Computed values

Within PET-MAD-S 1.6 (machine-learned potential), ordered In<sub>0.5</sub>Al<sub>0.5</sub>P<sub>0.75</sub>As<sub>0.25</sub> (P-4m2) (uniaxial strain ε = +1.5% along [110]) is found to have a volume of 23.7 Å³/atom. Within PBEsol, sulvanite Cu3NbTe4 (P-43m) is found to have a lowest optical phonon at the zone centre (negative if imaginary) of 63.48 cm⁻¹, a mean lattice thermal conductivity at 300 K of 5.589 W/(m K) and a mean lattice thermal conductivity at 300 K with a single isotope of each element of 5.706 W/(m K). Within vdW-DF2, InN (F-43m) is found to have a volume of 17.2 Å³/atom. When InN (P63mc) is measured, the volume is 15.39 Å³/atom (diffraction). Au1 Ga1 Mg1 Y1 (F-43m) (uniaxial strain ε = +2% along [110]) was studied in HSE06, where its volume equals 20.6 Å³/atom.